{"formula": "Ir4Sb4TeS3", "sg": "R3", "xc": "PBEsol", "bulk modulus [GPa]": 153}
{"formula": "MgPb3Se2Te2", "sg": "Cmm2", "xc": "PBEsol", "bulk modulus [GPa]": 41}
{"formula": "CsCrTe2", "sg": "R3m", "xc": "PBEsol", "bulk modulus [GPa]": 36}
{"formula": "tantalum disilicide", "sg": "Cmcm", "xc": "PET-MAD-S 1.6 (machine-learned potential)", "bulk modulus [GPa]": 154, "expt.": "TaSi2 (P6422): bulk modulus 192.5 GPa (295 K, resonant ultrasound spectroscopy)"}
{"formula": "HoFe3B2", "sg": "P6/mmm", "xc": "MACE-MPA-0 (machine-learned potential)", "bulk modulus [GPa]": 190}
{"formula": "AgCuCdSiS4", "sg": "I-4", "xc": "MACE-MPA-0 (machine-learned potential)", "bulk modulus [GPa]": 61}
{"formula": "Ni4Sn3Sb", "sg": "C2/c", "xc": "SevenNet-l3i5 (machine-learned potential)", "bulk modulus [GPa]": 114}
{"formula": "MgSc3Pt2", "sg": "P4/mmm", "xc": "SevenNet-0 (machine-learned potential)", "remark": "doubtful: it relaxed to a cell whose proportions differ from the given one's by over 8%", "bulk modulus [GPa]": 73}
{"formula": "Cd2HgZnSeTe3", "sg": "Pmm2", "xc": "PET-OMat-S (machine-learned potential)", "bulk modulus [GPa]": 38}
{"formula": "Co2NiPt3", "sg": "P3m1", "xc": "MACE-MPA-0 (machine-learned potential)", "bulk modulus [GPa]": 224}
{"formula": "Zn2CdTe3", "sg": "Cmc21", "xc": "Stillinger-Weber (force field)", "bulk modulus [GPa]": 49}
{"formula": "CaAgZnSi2", "sg": "I-4m2", "xc": "HSE06", "bulk modulus [GPa]": 77}
{"formula": "V6CrRu", "sg": "Cmmm", "xc": "SevenNet-l3i5 (machine-learned potential)", "bulk modulus [GPa]": 203}
{"formula": "MoAu5", "sg": "Cmmm", "xc": "r²SCAN", "remark": "not the ground state", "bulk modulus [GPa]": 147}
{"formula": "MoPt3Si5", "sg": "P3m1", "xc": "PBEsol", "bulk modulus [GPa]": 175}
{"formula": "Sc4CoAu2Ga", "sg": "R-3m", "xc": "PBEsol", "bulk modulus [GPa]": 112}